Computed values

Q: What does r2SCAN give for BiIn3Te4 in #139?
A: The cell volume per atom is 31.7 A^3/atom.

Task: estimate the r2SCAN result for ordered In0.5Al0.5As0.5Sb0.5 in #115.
Answer: cell volume per atom 28.8 A^3/atom

Q: What does Stillinger-Weber (force field) give for Hg5CdTe6 in #156?
A: The cell volume per atom is 33.7 A^3/atom.

Task: estimate the PBEsol result for Ti2Ni5Pd in I4/mmm.
Answer: cell volume per atom 11.9 A^3/atom

Q: What does HSE06+D3(BJ) give for InGaSe2I2 in Cm (+0.75% biaxial strain in the (010) plane)?
A: The cell volume per atom is 31.6 A^3/atom.

Q: What does r2SCAN give for ordered SrTe0.8Se0.2 in #12?
A: The cell volume per atom is 36.3 A^3/atom.

Task: estimate the HSE06 result for Na2KPOS3 in #8 (at p = 1.5 GPa).
Answer: cell volume per atom 21.1 A^3/atom

Q: What does PET-OMAD-S (machine-learned potential) give for half-Heusler RhHfAs in #216?
A: The cell volume per atom is 18.1 A^3/atom.

Q: What does r2SCAN give for Au2MgLi in #65?
A: The cell volume per atom is 16.1 A^3/atom.

Q: What does r2SCAN give for ZnPtLa2 in #38?
A: The cell volume per atom is 26.3 A^3/atom.

Task: estimate the r2SCAN result for ZnKNaS2 in #156.
Answer: cell volume per atom 24.3 A^3/atom

Task: estimate the SevenNet-0+D3(BJ) (machine-learned potential) result for K3Cl2Br in P-3m1.
Answer: cell volume per atom 32.1 A^3/atom

Q: What does r2SCAN+rVV10 give for TiPtCuAl in F-43m?
A: The cell volume per atom is 14.2 A^3/atom.

Q: What does r2SCAN+D3(BJ)-ATM give for ZnRh5 in #123?
A: The cell volume per atom is 13.6 A^3/atom.

Task: estimate the optB88-vdW result for GaCaN in #129.
Answer: cell volume per atom 16.2 A^3/atom
Measurements on it find a volume of 16.05 Å³/atom (diffraction).

Task: estimate the PET-MAD-S 1.6 (machine-learned potential) result for CrSrO4 in #141.
Answer: cell volume per atom 15.4 A^3/atom
Experimentally, CrSrO4 (P21/c) has a volume of 14.26 Å³/atom (diffraction).

Task: estimate the HSE06 result for ordered Hf0.5Ti0.5O2 in #109 (uniaxial strain ε = +1.2% along [001]).
Answer: cell volume per atom 11.5 A^3/atom

Q: What does PET-OMat-S (machine-learned potential) give for Ti3Sn in Pmmn?
A: The cell volume per atom is 18.1 A^3/atom.

Q: What does r2SCAN give for MgCaS2 in #123?
A: The cell volume per atom is 20.6 A^3/atom.

Q: What does LDA give for AlVTa in #74?
A: The cell volume per atom is 14.7 A^3/atom.

Q: What does HSE06 give for Sr2Fe2OS2Cl2 in I4/mmm (-2% uniaxial strain along [001])?
A: The cell volume per atom is 19.4 A^3/atom.

Q: What does r2SCAN give for ZrTl2F6 in #164 (+1% isotropic strain within the (0001) plane)?
A: The cell volume per atom is 17.5 A^3/atom.

Task: estimate the HSE06 result for Pd2Mg3Ca2 in #12 (+2% isotropic strain within the (001) plane).
Answer: cell volume per atom 23.7 A^3/atom

Task: estimate the PET-MAD-S 1.6 (machine-learned potential) result for SrSe3 in #7.
Answer: cell volume per atom 29.0 A^3/atom

Q: What does r2SCAN+D3(BJ) give for PdO2 in #166?
A: The cell volume per atom is 11.5 A^3/atom.

Task: estimate the r2SCAN+rVV10 result for Pb3Mg2S5 in #166 (uniaxial strain ε = +1% along [1-100]).
Answer: cell volume per atom 22.7 A^3/atom

Q: What does SevenNet-0 (machine-learned potential) give for LaSc3S4 in Pm-3m?
A: The cell volume per atom is 20.1 A^3/atom.

Task: estimate the r2SCAN result for HfGa2MgO6 in #146 (uniaxial strain ε = -2.4% along [11-20]).
Answer: cell volume per atom 10.4 A^3/atom

Task: estimate the r2SCAN+D3(BJ)-ATM result for Zn2CdCaS4 in #38.
Answer: cell volume per atom 23.2 A^3/atom

Q: What does SevenNet-l3i5 (machine-learned potential) give for Ti2CoAl3 in R-3m?
A: The cell volume per atom is 14.7 A^3/atom.

Task: estimate the r2SCAN result for NbRhIr2 in P4/mmm.
Answer: cell volume per atom 14.7 A^3/atom

Task: estimate the LDA result for Sc2GeN in #194.
Answer: cell volume per atom 14.6 A^3/atom